Simulation summary

BeCu2GeTe2Se2 [C2, #5]; OFR2; volume: 22.5 Å³ per atom
strontium stannate [Imma, #74], shear strain of +1.5% between the [010] and [100] directions; EV93; mean electronic relative permittivity: 4.088; long-wavelength refractive index (mean over directions): 2.022
anatase-type stannic oxide; mTASK; calculated band gap: 3.39 eV; vs measured: SnO2 (rutile, P42/mnm): band gap = 3.62 eV (298 K)
BaCa2Bi2 [P-3m1, #164]; HSE06 hybrid DFT (remark: without LO-TO splitting); highest zone-center phonon: 172 cm⁻¹
B2 RhIn; PBEsol+DMFT; largest lasting moment of a d shell in the paramagnet: 0.093 μB; largest instantaneous moment of a d shell: 1.142 μB; mass enhancement of the quasiparticles: 1.140
Bi3InS6 [R3m, #160], ε_biax = +3% in the (0001) plane; r2SCAN+D3(BJ); strain normal to the (0001) plane: -3.152 %
FrRbK2OCl2 [I4mm, #107]; DSH; calculated smallest direct gap: 4.362 eV
K2ZnGeO4 [I-4, #82]; r2SCAN meta-GGA; formation energy: -1.88 eV per atom
Na2AuH5 [I4mm, #107]; PET-OMAD-S (machine-learned potential); volume: 12.2 Å³ per atom
MgHfPd2 [P4/mmm]; OFR2; calculated band gap: 0.00 eV
MgZnSe2 [Pna2_1, #33]; r2SCAN meta-GGA; hole mass (harmonic mean over directions): 0.463 m_e; highest zone-centre vibration of the computed cell: 297.4 cm⁻¹
Ba2YAsO6 [Fm-3m], on the lattice of Ba2ScAsO6; r2SCAN meta-GGA; mean distance to the nearest neighbour: 2.065 Å; mean distance from the Y site to its 6 nearest neighbours: 2.178 Å
EuGe2-type barium disilicide, ε_biax = -1.5% in the (10-10) plane; r2SCAN meta-GGA; lattice constant c: 5.297 Å; density: 4.278 g/cm³; mean distance to the nearest neighbour: 2.710 Å; shortest distance from Ba to its first shell of neighbours: 3.292 Å; longest distance from Ba to its first shell of neighbours: 3.302 Å; strain normal to the (10-10) plane: 0.969 %; vs measured: BaSi2 (high-pressure form, EuGe2 type, P-3m1): density = 4.26 g/cm³; unstrained BaSi2 (P-3m1): a = 4.065, c = 5.347 Å (polycrystal, powder XRD)
SrAlAgSn2 [I-4m2, #119]; r2SCAN+D3(BJ); volume: 25.4 Å³ per atom
Pt3Cu2Ge [Cmmm, #65], keeping the Ni3Cu2Ge lattice; r2SCAN meta-GGA; lowest optical phonon at the zone centre (negative if imaginary): 109.3 cm⁻¹
W3Nb [Ama2]; DFT (PBEsol) (remark: without LO-TO splitting); highest zone-center phonon: 289 cm⁻¹
blue gold (AuIn2); PET-OMAD-S (machine-learned potential); longitudinal speed of sound in a polycrystal: 2.946 km/s; transverse speed of sound in a polycrystal: 1.226 km/s; elastic Debye temperature: 144.6 K; vs measured: Debye temperature = 187 K (CaF2 type, calorimetric, from 1.4-4.2 K heat capacity, low-temperature calorimetry)
LiAuPbTe2 [P2/c]; N12 (remark: doubtful); mean electronic relative permittivity: 12.05; long-wavelength refractive index (mean over directions): 3.471
Ru3Al5 [I4mm, #107]; PET-OMAD-S (machine-learned potential); lowest optical phonon at the zone centre (negative if imaginary): 80.01 cm⁻¹
ZrSSe [P21/m], -0.75% biaxial strain in the (100) plane; QSGW; calculated band gap: 1.52 eV; vs measured: ZrSSe (P-3m1): band gap = 1.46 eV (single crystal, n-type, approximate)
MgRh5 [R32, #155], ε_biax = +2.4% in the (0001) plane; HSE12s; calculated band gap: 0.00 eV
TiAlO3 [R-3, #148]; SOGGA; density of states within about 0.2 eV of the Fermi level: 0.384 states/eV per atom; spin polarisation near the Fermi level: 97.07 %; largest spin moment on one atom: 0.825 μB
NaFePb2O6 [R3, #146]; DFT (PBEsol) (remark: doubtful); volume: 12.5 Å³ per atom
MnPd7 [Fm-3m, #225], keeping the MnFe7 lattice; r2SCAN meta-GGA; lowest optical phonon at the zone centre (negative if imaginary): 121.3 cm⁻¹